Simulation summary

Hf3Se4Te2 (C2/m), sheet, layer count 1
functional: r2SCAN+D3(BJ)
valence band maximum below the vacuum level: 5.19 eV

Al2Se3 (P3m1)
functional: LDA
average volume per atom: 22.0 A^3/atom
experiment: Al2Se3 (Cc): volume = 24.63 Å³/atom (diffraction)

M-type TaGdO4, (1 1 0) surface plane, thickness t = 14.4 Å
functional: r²SCAN
E_vac − E_CBM: 1.25 eV

YScMn2CSi2 (Cm), (010) surface, 3.7 Å film
functional: r²SCAN
magnetization M: 1.06 μB/atom

L12 Pd3Fe, indium dopant on a palladium site (In_Pd), sublattice concentration 1/24
functional: TM
remark: doubtful: it includes the strain energy of another functional's geometry
substitutional energy: -0.68 eV

AlB2-type ScB2, strontium dopant on a scandium site (Sr_Sc), x_Sr = 25%
functional: optB88-vdW
DOS within ~0.4 eV of E_F: 0.351 states/eV per atom

In4Ag5 (P-1), neutral silver on the indium site (Ag_In) (next to 9 Ag and 3 In), In-rich case, periodic cell with 36 atoms
functional: PET-OMAD-S (machine-learned potential)
remark: doubtful
formation energy E_f: -0.04 eV

MoWNbSe6 (Cm)
functional: r2SCAN+D3(BJ)-ATM
computed electronic band gap: 0.00 eV

M-NbGdO4, (1 1 0) surface plane, thickness t = 4.8 Å
functional: r²SCAN
maximum site-projected spin moment: 6.892 μB

Zn3HgO4 (Pmn21), fluorine dopant on an oxygen site (F_O) (site 2 of 3), sublattice concentration 1/16
functional: r2SCAN+D3(BJ)
remark: doubtful
substitutional energy: -1.00 eV

MoSi2-type AlCr2, gallium dopant on an aluminum site (Ga_Al), sublattice concentration 1/9
functional: HSE
substitutional energy: 0.25 eV

Pb2K2AsSb (P3m1), bismuth dopant on an antimony site (Bi_Sb), sublattice concentration 1/4
functional: optB88-vdW
substitutional energy: 0.23 eV

YAgO (P4/nmm)
functional: r²SCAN
a-axis lattice constant: 3.839 Å
unit-cell edge length c: 7.497 Å
crystallographic density D_x: 6.394 g/cc
nearest-neighbor distance averaged over all atoms: 2.433 Å
average distance from Y to its 4 nearest neighbors: 2.217 Å

delta-Pd2Al3 (P-3m1), Pb substituting for Al (11-fold site), 1 in 27
functional: optB88-vdW
remark: doubtful: it includes the strain energy of another functional's geometry
substitutional energy: 1.79 eV

Mo2WSe6 (Cm), sheet, layer count 1
functional: rev-vdW-DF2
computed smallest direct gap: 1.518 eV

Be6NiO8 (Fm-3m)
functional: HSE
crystallographic density D_x: 4.056 g/cc
nearest-neighbor distance averaged over all atoms: 1.813 Å
a-axis lattice constant: 7.333 Å
average distance from Be to its 6 nearest neighbors: 1.833 Å